Computed values

N12 gives As<sub>3</sub>GaIn<sub>4</sub>Sb<sub>2</sub> in R3m a volume per atom of 29.7 Å3/atom.
BEEF-vdW predicts that AlW<sub>2</sub> in P-3m1 has a volume per atom of 15.8 Å3/atom.
DFT (PBEsol) gives Cu<sub>2</sub>TaTi in P-6m2 a DOS within ~0.2 eV of E<sub>F</sub> of 1.007 states/eV per atom, a direction-averaged ω<sub>p</sub> of 4.533 eV, an ω<sub>p</sub> (basal plane) of 4.388 eV, a c-axis unscreened plasma energy of 4.810 eV, a (ρλ)_avg over directions of 9.642 10⁻¹⁶ Ω m² and an in-plane ρ<sub>0</sub> × λ (⊥ c) of 10.00 10⁻¹⁶ Ω m².
PET-OMat-S+D3(BJ) (machine-learned potential) gives S in P3221 (remark: doubtful: it relaxed to a cell whose proportions differ from the given one's by over 8%) a volume per atom of 23.3 Å3/atom. In experiments on S (Fddd), the volume is 25.52 Å³/atom (diffraction).